Formula; Space group; System; Functional; Remark; Result; experimental value
SnSi2CGe2; Imm2; (1 0 0) slab, 7.5 Å thick film; PET-OMat-S (machine-learned potential); -; surface energy 1.03 J/m²; -
SiSn; Imm2; (1 0 0) slab, 8.4 Å thick hydrogen-passivated film; HSE06; -; computed band gap 1.74 eV; -
BiSbS3; -; lead-on-bismuth substitution in a sheet, 1 in every 4 substituted; PBEsol; doubtful: the moment doesn't fit the electron count, so bands are partly filled on this k-mesh; "net spin moment of the cell 0.794 μB; largest spin moment on one atom 0.078 μB"; -
SiO2 (silicon(IV) oxide); -; (001)-cut slab, thickness of about 7 Å, with substitution of the outermost O by Se; PBE+D3; -; computed band gap 2.41 eV; -
WMo; Cmmm; (0 1 0) slab, 4.5 Å thick film; PBE; -; "mean distance to the nearest neighbour 2.592 Å; distance between the film's outermost nuclei 2.054 Å; shortest distance between two atoms 2.588 Å"; -
GaAlNAs; P3m1; (11-20) slab, 5.3 Å thick film; PBE; -; ionization potential 4.96 eV; -
CrF3; R-3c; O substituting for F, 1 in 24; mBJ; doubtful; "net spin moment of the cell 23 μB; largest spin moment on one atom 2.768 μB"; -
PbCd4S5; C2/m; neutral vacant sulfur site (next to 4 Cd and 2 Pb), supercell of 30 atoms; PBEsol; -; "mean outward shift of the defect site's first shell of neighbours -0.071 Å; largest shift of a host atom 0.308 Å"; -
NaCl-type indium monoarsenide; -; (0 0 1) slab, 17.3 Å thick film; PBE; -; "mean distance to the nearest neighbour 2.820 Å; distance between the film's outermost nuclei 14.63 Å; shortest distance between two atoms 2.804 Å"; -
chalcopyrite MgSiAs2; I-42d; neutral Si-on-Mg antisite, 32-atom cell, from the pure elements; BLYP; doubtful: it includes the strain energy of another functional's geometry; formation energy 3.00 eV; -
B1 zinc monoxide; -; (1 1 0) slab, 6.1 Å thick film; PET-OMat-S (machine-learned potential); -; surface energy 1.29 J/m²; -
Ga2AlPAs2; P3m1; -; PET-OMAD-S+D3(BJ) (machine-learned potential); -; bulk modulus 76 GPa; -
Ag3Pt; Pm-3m; -; SevenNet-l3i5 (machine-learned potential); -; bulk modulus 124 GPa; -
Cs5RbCl6; P-3m1; neutral vacant cesium site (site 1 of 3), vs. pure elements, 36 atoms/cell; PBE+D3; doubtful: it includes the strain energy of another functional's geometry; formation energy 6.22 eV; -
Mg4I3Br5; Cm; -; PET-OMAD-S+D3(BJ) (machine-learned potential); -; bulk modulus 23 GPa; -
TaW2Mo2N5; P-6m2; neutral vacant nitrogen site (next to 6 W), vs. pure elements, 40 atoms/cell; PBEsol; doubtful: it includes the strain energy of another functional's geometry; formation energy 0.69 eV; -
PbGe; F-43m; -; PBE; -; volume 33.4 Å³ per atom; -
AuSn2; I4/mmm; -; MACE-MPA-0 (machine-learned potential); -; formation energy -0.07 eV per atom; AuSn2 (ε, Pbca): formation enthalpy = -42.43 kJ/mol, or -0.1466 eV/atom (273 K)
Sn4S7Se; Cm; -; PBEsol+D3(BJ); -; "computed widest gap near the Fermi level 0.892 eV; computed gap between filled and empty levels 0.892 eV"; -
B20 manganese silicide; P213; -; r2SCAN+rVV10; doubtful: it includes the strain energy of another functional's geometry; formation energy -0.34 eV per atom; formation enthalpy = -14.48 kcal/mol (298 K)
Ta2W3Mo2; Fmm2; -; PBEsol; -; density of states within about 0.4 eV of the Fermi level 0.520 states/eV per atom; -
beta-gallium monosulfide; -; 2D form, 1-layer slab; LDA; -; ionization potential 6.48 eV; GaS (P63/mmc): ionisation energy = 6.5 eV (ultraviolet photoemission in ultrahigh vacuum)
3R-gallium monoselenide; -; neutral interstitial lithium, 28-atom cell, Ga-rich growth conditions; PET-OMat-S+D3(BJ) (machine-learned potential); -; formation energy -1.09 eV; -
ZrTiO4 (zirconium titanate); C2/m; (1 0 0) slab, 10.1 Å thick film; r²SCAN; doubtful: it includes the strain energy of another functional's geometry; surface energy 1.25 J/m²; -
BaSrTiSnO6; Pmmm; -; LDA; doubtful; mean electron effective mass 1.64 electron masses; -
GeSe2 (germanium(IV) selenide); P-3m1; neutral vacant selenium site, 27-atom cell, Se-rich growth conditions; SevenNet-0 (machine-learned potential); doubtful: it includes the strain energy of another functional's geometry; formation energy 0.21 eV; -
AlBN2; -; germanium-on-boron substitution in a sheet, 1 in every 8 substituted; RPBE; -; ionization potential 3.22 eV; -
Ga2Al2GeO8; C2/m; Cd substituting for Ga, 1 in 4; PBE; doubtful: the moment doesn't fit the electron count, so bands are partly filled on this k-mesh; "net spin moment of the cell 0.500 μB; largest spin moment on one atom 0.104 μB"; -
WMoSTe3; P3m1; bismuth-on-molybdenum substitution, 1 in every 4 substituted; PBE; doubtful: it includes the strain energy of another functional's geometry; substitution energy 3.46 eV; -
Ga5AlN6; Cm; neutral N vacancy (site 1 of 6), 36-atom cell, from the pure elements; LDA; doubtful: it includes the strain energy of another functional's geometry; formation energy 5.42 eV; -
TiMoSi2; Pmm2; germanium-on-silicon substitution (next to 2 Mo, 6 Si and 4 Ti), 1 in every 16 substituted; PBEsol; -; density of states within about 0.4 eV of the Fermi level 0.461 states/eV per atom; -
scotlandite (lead sulphite); -; neutral interstitial lithium, supercell of 40 atoms; SCAN; -; "computed widest gap near the Fermi level 3.517 eV; computed gap between filled and empty levels 0.000 eV"; -